Relaxed structures from a DFT study of Er on Hf's site in HfSiO4 (I41/amd)

They can include metastable forms and reference structures, such as a clean host or a free molecule. Learned potentials proposed many of the starting structures, and made any amorphous part.

A periodic cell (ErHf15O64Si16, charge -1), relaxed in DD-RSH-CAM with forces of up to 0.13 eV/Å left:
96
Lattice="6.5812 -6.5812 5.9708 6.5812 6.5812 5.9708 -6.5812 -6.5812 5.9708" pbc="T T T"
O -1.209 -1.646 2.664
O 1.21 -1.646 2.664
Si 0 -1.646 3.731
Hf 3.294 1.647 3.732
O 3.271 -2.85 4.139
O 3.271 -0.442 4.139
O 0 -2.856 4.798
O 0 -0.437 4.798
Hf 0.001 -4.934 5.231
Si 3.237 -1.646 5.218
O -4.49 -4.939 5.636
O -2.084 -4.934 5.646
O 2.085 -4.934 5.646
O 4.491 -4.939 5.637
O 2.085 1.641 5.646
O 4.49 1.647 5.637
O 2.021 -1.646 6.274
O 4.387 -1.646 6.32
Si -3.291 -4.936 6.716
Si 3.292 -4.936 6.716
Hf 0.001 -1.646 6.727
Er 6.581 -1.646 6.716
Si 3.292 1.643 6.717
Hf 6.581 4.935 6.706
O 0 -6.138 7.144
O 6.582 -3.841 7.112
O 0 -3.734 7.131
O 6.582 0.549 7.112
O 6.582 -6.206 7.159
O 6.582 2.914 7.159
O -3.293 -6.143 7.787
O 3.294 -6.143 7.787
O -3.288 -3.738 7.796
O 3.289 -3.737 7.796
O 3.288 0.445 7.796
O 3.293 2.851 7.787
Hf -3.293 -8.228 8.202
Hf 3.294 -8.228 8.2
Si 6.582 -4.99 8.215
Si 0 -4.931 8.214
Hf 3.3 -1.646 8.204
Si 6.581 1.698 8.215
O -1.21 -8.228 8.596
O 1.21 -8.228 8.596
O -1.206 -1.646 8.63
O 1.207 -1.646 8.631
O 5.329 -1.646 8.733
O 7.834 -1.646 8.733
O 5.378 -4.956 9.294
O 7.786 -4.957 9.294
O -1.213 -4.918 9.275
O 1.213 -4.917 9.275
O 5.378 1.664 9.294
O 7.786 1.664 9.294
Si 0 -8.227 9.672
Hf 3.289 -4.935 9.701
Si 0 -1.646 9.702
Si 6.582 -1.646 9.732
Hf 3.289 1.642 9.7
Hf 9.875 1.642 9.703
O 3.311 -9.431 10.11
O 3.31 -7.024 10.11
O 3.272 -2.858 10.128
O 9.891 -2.859 10.128
O 3.272 -0.434 10.128
O 9.892 -0.433 10.128
O 0 -9.48 10.671
O 0.001 -6.974 10.67
O 0.001 -2.853 10.773
O 6.581 -2.856 10.807
O 0.001 -0.439 10.773
O 6.581 -0.436 10.808
Hf -0.001 -11.509 11.198
Si 3.345 -8.227 11.189
Hf -0.001 -4.946 11.198
Hf 6.582 -4.94 11.203
Si 3.286 -1.646 11.19
Si 9.878 -1.646 11.19
O 2.091 -4.934 11.607
O 4.497 -4.94 11.616
O 4.561 -8.227 12.245
O 2.195 -8.228 12.292
O 2.087 -1.646 12.272
O 4.493 -1.646 12.26
O 8.67 -1.646 12.259
O 11.076 -1.646 12.272
Si 3.29 -4.938 12.687
Hf 6.582 -1.646 12.687
O 6.582 -6.14 13.103
O 6.581 -3.735 13.115
O 3.293 -6.136 13.767
O 3.288 -3.731 13.758
Hf 3.282 -8.227 14.177
Si 6.582 -4.942 14.184
O 5.369 -4.956 15.246
O 7.794 -4.956 15.246

A periodic cell (ErHf15O64Si16, net moment 1 μB), relaxed in DD-RSH-CAM with forces of up to 0.16 eV/Å left:
96
Lattice="6.5812 -6.5812 5.9708 6.5812 6.5812 5.9708 -6.5812 -6.5812 5.9708" pbc="T T T"
O -1.206 -1.663 2.658
O 1.207 -1.663 2.658
Si 0 -1.644 3.729
Hf 3.278 1.64 3.716
O 3.288 -2.85 4.14
O 3.274 -0.439 4.136
O 0 -2.864 4.786
O 0 -0.436 4.795
Si 3.248 -1.643 5.216
Hf 0 -4.934 5.27
O -4.497 -4.944 5.633
O -2.086 -4.936 5.646
O 2.087 -4.936 5.645
O 4.497 -4.944 5.633
O 2.111 1.645 5.633
O 4.543 1.603 5.682
O 2.03 -1.649 6.268
O 4.402 -1.625 6.321
Si -3.296 -4.937 6.713
Si 3.297 -4.937 6.713
Er 6.582 -1.755 6.704
Hf 0 -1.638 6.714
Si 3.302 1.639 6.721
Hf 6.582 4.954 6.698
O 0.001 -6.131 7.141
O 6.582 -3.866 7.107
O 0.001 -3.729 7.126
O 6.582 2.895 7.123
O 6.582 -6.218 7.164
O 6.581 0.512 7.22
O -3.298 -6.141 7.786
O 3.299 -6.141 7.786
O -3.301 -3.738 7.793
O 3.301 -3.738 7.793
O 3.292 0.445 7.805
O 3.294 2.849 7.786
Hf -3.289 -8.228 8.202
Hf 3.29 -8.228 8.202
Si 6.582 -5.007 8.22
Si 0 -4.924 8.202
Hf 3.295 -1.649 8.204
Si 6.582 1.832 8.291
O -1.207 -8.214 8.6
O 1.207 -8.213 8.6
O -1.206 -1.635 8.619
O 1.207 -1.635 8.619
O 5.336 -1.641 8.714
O 7.827 -1.64 8.714
O 5.379 -4.96 9.294
O 7.785 -4.96 9.294
O -1.209 -4.906 9.271
O 1.209 -4.906 9.271
O 5.362 1.689 9.286
O 7.801 1.689 9.287
Si 0 -8.215 9.679
Hf 3.304 -4.941 9.687
Si 0 -1.633 9.685
Si 6.582 -1.637 9.725
Hf 3.262 1.643 9.709
Hf 9.902 1.643 9.709
O 3.294 -9.432 10.111
O 3.308 -7.02 10.107
O 3.261 -2.869 10.132
O 9.902 -2.87 10.132
O 3.273 -0.439 10.125
O 9.89 -0.439 10.125
O 0 -9.483 10.667
O 0 -6.974 10.704
O 0 -2.847 10.75
O 6.582 -2.85 10.799
O 0 -0.437 10.767
O 6.581 -0.424 10.798
Hf 0.001 -4.911 11.102
Hf 0 -11.522 11.184
Si 3.334 -8.224 11.186
Hf 6.582 -4.934 11.2
Si 3.285 -1.651 11.189
Si 9.878 -1.651 11.189
O 4.471 -4.936 11.604
O 2.039 -4.979 11.653
O 4.553 -8.231 12.239
O 2.18 -8.206 12.292
O 2.084 -1.651 12.269
O 11.079 -1.651 12.269
O 4.492 -1.647 12.26
O 8.671 -1.647 12.26
Si 3.28 -4.943 12.692
Hf 6.582 -1.645 12.687
O 6.582 -6.131 13.086
O 6.582 -3.732 13.105
O 3.29 -6.137 13.775
O 3.288 -3.732 13.757
Hf 3.287 -8.23 14.174
Si 6.582 -4.938 14.173
O 5.375 -4.961 15.24
O 7.788 -4.961 15.24
